lead metagermanate (PbGeO3) (Pmmn, No. 59); hybrid DFT (HSE06); optical absorption threshold at 10 per micron: 4.578 eV; reflectance R at λ = 589 nm: 14.57 %; n at 589 nm: 2.235; extinction coefficient k at 589 nm: 0.000; n at 193 nm: 2.156; extinction coefficient k at 193 nm: 1.014 [observed: PbGeO3 (phase not stated): refractive index 2.042 (mean index)]
alpha-Cu2BaSe2, (001) biaxial strain, ε = +3%; BEEF-vdW; optical absorption threshold at 10 per micron: 1.813 eV; reflectance R at λ = 589 nm: 32.26 %; n at 589 nm: 3.490; extinction coefficient k at 589 nm: 0.671; n at 193 nm: 1.609; extinction coefficient k at 193 nm: 1.992
mercury(II) cyanamide (HgCN2) (P2_1/c, No. 14), (001) biaxial strain, ε = -1.5%; rev-vdW-DF2; optical absorption threshold at 10 per micron: 2.881 eV; reflectance R at λ = 589 nm: 19.82 %; n at 589 nm: 2.605; extinction coefficient k at 589 nm: 0.010; n at 193 nm: 2.059; extinction coefficient k at 193 nm: 1.243
MgAsP (C222, No. 21); AK13; optical absorption threshold at 10 per micron: 2.887 eV; reflectance R at λ = 589 nm: 25.87 %; n at 589 nm: 3.071; extinction coefficient k at 589 nm: 0.007; n at 193 nm: 1.973; extinction coefficient k at 193 nm: 2.194
TlIF6 (R-3m, No. 166); hybrid DFT (HSE06); optical absorption threshold at 10 per micron: 4.928 eV; reflectance R at λ = 589 nm: 7.263 %; n at 589 nm: 1.738; extinction coefficient k at 589 nm: 0.000; n at 193 nm: 1.416; extinction coefficient k at 193 nm: 0.023
carbon disulfide (CS2) (Cmce, No. 64), (001) biaxial strain, ε = -0.8%; HSE06+D3; optical absorption threshold at 10 per micron: 4.336 eV; reflectance R at λ = 589 nm: 11.37 %; n at 589 nm: 2.017; extinction coefficient k at 589 nm: 0.000; n at 193 nm: 0.060; extinction coefficient k at 193 nm: 0.582
chalcopyrite silver aluminum selenide (I-42d, No. 122), +1.6% uniaxial deformation along [110]; DFT-PBEsol; optical absorption threshold at 10 per micron: 2.653 eV; reflectance R at λ = 589 nm: 26.24 %; n at 589 nm: 3.083; extinction coefficient k at 589 nm: 0.220; n at 193 nm: 2.015; extinction coefficient k at 193 nm: 2.047 [observed: unstrained AgAlSe2 (chalcopyrite, I-42d): refractive index 2.47]
CdTiSi2O7 (C2); M08-SO; optical absorption threshold at 10 per micron: 8.292 eV; reflectance R at λ = 589 nm: 6.575 %; n at 589 nm: 1.690; extinction coefficient k at 589 nm: 0.000; n at 193 nm: 1.861; extinction coefficient k at 193 nm: 0.000
triclinic CaGe2O5; DFT (r2SCAN); optical absorption threshold at 10 per micron: 5.035 eV; reflectance R at λ = 589 nm: 9.763 %; n at 589 nm: 1.909; extinction coefficient k at 589 nm: 0.000; n at 193 nm: 2.176; extinction coefficient k at 193 nm: 0.377
Al3Ga2B3N8 (P-6m2, No. 187); v2-sregTM; optical absorption threshold at 10 per micron: 3.254 eV; reflectance R at λ = 589 nm: 15.40 %; n at 589 nm: 2.291; extinction coefficient k at 589 nm: 0.038; n at 193 nm: 1.715; extinction coefficient k at 193 nm: 1.203
SrBi2O6 (P-31m); MS1; optical absorption threshold at 10 per micron: 2.602 eV; reflectance R at λ = 589 nm: 17.69 %; n at 589 nm: 2.444; extinction coefficient k at 589 nm: 0.126; n at 193 nm: 2.067; extinction coefficient k at 193 nm: 0.720
FeNiHf2O6 (R3); DFT (r2SCAN); optical absorption threshold at 10 per micron: 4.327 eV
CdBa3O4 (Amm2, No. 38), fixed Ba3PbO4 cell; Hartree-Fock; optical absorption threshold at 10 per micron: 9.809 eV; reflectance R at λ = 589 nm: 5.757 %; n at 589 nm: 1.631; extinction coefficient k at 589 nm: 0.000; n at 193 nm: 1.720; extinction coefficient k at 193 nm: 0.000
beta-lead(II) oxide (Pbcm, No. 57), +2% uniaxial deformation along [010]; hybrid DFT (HSE06); optical absorption threshold at 10 per micron: 3.509 eV; reflectance R at λ = 589 nm: 18.05 %; n at 589 nm: 2.477; extinction coefficient k at 589 nm: 0.000; n at 193 nm: 1.887; extinction coefficient k at 193 nm: 1.440 [observed: unstrained PbO (massicot, Pbcm): refractive index 2.61 (at 589 nm)]
HgCd5STe5 (Pmm2, No. 25); hybrid DFT (HSE06); optical absorption threshold at 10 per micron: 2.545 eV; reflectance R at λ = 589 nm: 23.36 %; n at 589 nm: 2.838; extinction coefficient k at 589 nm: 0.285; n at 193 nm: 1.855; extinction coefficient k at 193 nm: 1.774
SnIn2MgO6 (P-3m1, No. 164); SCAN0; optical absorption threshold at 10 per micron: 3.898 eV; reflectance R at λ = 589 nm: 11.37 %; n at 589 nm: 2.018; extinction coefficient k at 589 nm: 0.000; n at 193 nm: 2.019; extinction coefficient k at 193 nm: 0.521
Zn3MgCsAs3 (Pmm2, No. 25); hybrid DFT (HSE06); optical absorption threshold at 10 per micron: 2.670 eV; reflectance R at λ = 589 nm: 30.87 %; n at 589 nm: 3.496; extinction coefficient k at 589 nm: 0.113; n at 193 nm: 1.210; extinction coefficient k at 193 nm: 2.420
4H-zinc sulfide (P6_3mc, No. 186); DFT (r2SCAN); optical absorption threshold at 10 per micron: 4.179 eV; reflectance R at λ = 589 nm: 18.14 %; n at 589 nm: 2.484; extinction coefficient k at 589 nm: 0.000; n at 193 nm: 2.970; extinction coefficient k at 193 nm: 1.936 [observed: ZnS (F-43m): refractive index 2.26 (infrared ATR material)]
SnAsS3 (C2/m); GW (G0W0@PBE); optical absorption threshold at 10 per micron: 2.424 eV; reflectance R at λ = 589 nm: 32.43 %; n at 589 nm: 3.645; extinction coefficient k at 193 nm: 2.001
YBiC3N6 (Cm); DFT-PBEsol; optical absorption threshold at 10 per micron: 2.523 eV; reflectance R at λ = 589 nm: 24.84 %; n at 589 nm: 2.987; extinction coefficient k at 589 nm: 0.001; n at 193 nm: 1.847; extinction coefficient k at 193 nm: 1.524
Al3BNP3 (Cm, No. 8); revM06; optical absorption threshold at 10 per micron: 4.345 eV; reflectance R at λ = 589 nm: 21.08 %; n at 589 nm: 2.698; extinction coefficient k at 589 nm: 0.000; n at 193 nm: 3.745; extinction coefficient k at 193 nm: 1.811
tetragonal BiOBr (P4/nmm), -3% biaxial strain in the (001) plane; MN15; optical absorption threshold at 10 per micron: 6.083 eV; reflectance R at λ = 589 nm: 15.02 %; n at 589 nm: 2.266; extinction coefficient k at 589 nm: 0.000; n at 193 nm: 3.661; extinction coefficient k at 193 nm: 0.799 [observed: BiOBr (layered BiOBr, P4/nmm): refractive index 2.2 (nanostructure, at 1550 nm, in the basal plane, spectral ellipsometry)]
PtRaCl6 (R-3m, No. 166), (0001) biaxial strain, ε = +0.75%; hybrid DFT (HSE06); optical absorption threshold at 10 per micron: 3.613 eV; reflectance R at λ = 589 nm: 12.13 %; n at 589 nm: 2.069; extinction coefficient k at 589 nm: 0.000; n at 193 nm: 1.634; extinction coefficient k at 193 nm: 0.702
wurtzite-stannite CZTS, external pressure of 12 GPa; DFT-PBEsol; optical absorption threshold at 10 per micron: 2.080 eV; reflectance R at λ = 589 nm: 28.92 %; n at 589 nm: 3.249; extinction coefficient k at 589 nm: 0.478; n at 193 nm: 2.343; extinction coefficient k at 193 nm: 1.966 [observed: Cu2ZnSnS4 (I-4) at ambient pressure: refractive index 2.817 (at 590.4 nm, 300 K, spectroscopic ellipsometry)]
AlNa2H5 (P4/mmm, No. 123); DFT (LDA); optical absorption threshold at 10 per micron: 4.701 eV; reflectance R at λ = 589 nm: 10.51 %; n at 589 nm: 1.959; extinction coefficient k at 589 nm: 0.002; n at 193 nm: 2.389; extinction coefficient k at 193 nm: 1.709
Zn3BeTeS3 (Ima2, No. 46); hybrid DFT (HSE06); optical absorption threshold at 10 per micron: 4.157 eV; reflectance R at λ = 589 nm: 18.64 %; n at 589 nm: 2.520; extinction coefficient k at 589 nm: 0.007; n at 193 nm: 3.348; extinction coefficient k at 193 nm: 2.095
ZrBi2Ag2O4Se2 (I4/mmm, No. 139), +1.5% equibiaxial strain in (001), other strain components zero; DFT-PBEsol; optical absorption threshold at 10 per micron: 1.520 eV; reflectance R at λ = 589 nm: 37.07 %; n at 589 nm: 3.879; n at 193 nm: 1.846; extinction coefficient k at 193 nm: 1.984
Zr2N2Te (Immm, No. 71), (001) biaxial strain, ε = +1%; DFT-PBEsol; optical absorption threshold at 10 per micron: 2.220 eV; reflectance R at λ = 589 nm: 37.92 %; n at 589 nm: 4.180; extinction coefficient k at 589 nm: 0.316; n at 193 nm: 2.192; extinction coefficient k at 193 nm: 1.764
lead telluride (PbTe) (P6_3/mmc, No. 194), +2% [0001] uniaxial strain, lateral dimensions fixed; TASK; optical absorption threshold at 10 per micron: 2.316 eV; reflectance R at λ = 589 nm: 42.55 %; n at 589 nm: 4.751; extinction coefficient k at 589 nm: 0.080; n at 193 nm: 0.616; extinction coefficient k at 193 nm: 2.115 [observed: unstrained PbTe (Fm-3m): refractive index 5.76 (at 8266 nm)]
In2Al3AuSe8 (P-4, No. 81), fixed AgAl3In2Se8 cell; GW (G0W0@HSE06); optical absorption threshold at 10 per micron: 3.364 eV; reflectance R at λ = 589 nm: 22.13 %; n at 589 nm: 2.775; extinction coefficient k at 589 nm: 0.065; n at 193 nm: 2.614; extinction coefficient k at 193 nm: 1.511
Ti2Si2CrC5 (P3m1, No. 156); DFT (r2SCAN); optical absorption threshold at 10 per micron: 0.623 eV; reflectance R at λ = 589 nm: 34.96 %; n at 589 nm: 3.526; extinction coefficient k at 589 nm: 1.096; n at 193 nm: 1.810; extinction coefficient k at 193 nm: 1.829
MgPdCs2Br6 (I4/mmm, No. 139); hybrid DFT (HSE06); optical absorption threshold at 10 per micron: 2.899 eV; reflectance R at λ = 589 nm: 12.02 %; n at 589 nm: 2.061; extinction coefficient k at 589 nm: 0.002; n at 193 nm: 1.942; extinction coefficient k at 193 nm: 0.212